SevenNet-l3i5 (machine-learned potential) gives VTiHfN3 (P3m1) (-0.8% (11-20) biaxial strain) a volume per atom of 10 Å^3/atom.
SevenNet-0 (machine-learned potential) gives In4O4SeS (P-6m2) (-0.5% (0001) biaxial strain) an energy difference ΔE with respect to the unstrained lattice of 0.413 meV atom⁻¹ and an average in-plane stress (tensile positive) of -0.838 GPa.
PBE predicts that ZnHg2S2Se (P3m1) has a cell parameter a of 4.151 Å, a cell length c of 10.34 Å, a volumetric mass density of 6.559 g cm⁻³, a mean nearest-neighbour distance of 2.515 Å, a minimum first-shell distance around S of 2.481 Å and a longest S–X distance (X = first-shell neighbor) of 2.584 Å.
PBE+D3(BJ) predicts that Sc2Sb2SeTe5 (Cm) has a mean Sc-site bond distance (CN = 5) of 2.975 Å.
r²SCAN predicts that WZ GaAs has a volume per atom of 23 Å^3/atom. In experiments on GaAs (F-43m), the volume is 22.59 Å³/atom (diffraction).
r²SCAN gives Cd2InSbO2 (I4/mmm) (remark: doubtful: it includes the strain energy of another functional's geometry) an E_f of -0.7 eV/atom.
MS2 gives NbHfCN (P4/mmm) a volume per atom of 11 Å^3/atom.
PET-MAD-S 1.6+D3(BJ) (machine-learned potential) gives Al2GaAs3 (P3m1) (+2.4% (0001) biaxial strain) a lowest q = 0 optical phonon frequency ν_opt (minus sign if imaginary) of 62.90 cm^-1.